Benchmark for MnPtSi (Pnma)

Net moment
- calculated, r²SCAN: 1.17 μB/atom
- calculated, GGA-PBE: 1.013 μB/atom
- experiment: 0.9667 μB (saturation moment per atom, powder, in a saturating field, 1.8 K, SQUID magnetometry)
- experiment: 1 μB (saturation moment per atom, orthorhombic TiNiSi-type, in a saturating field, 2 K, pulsed-field magnetisation up to 600 kOe)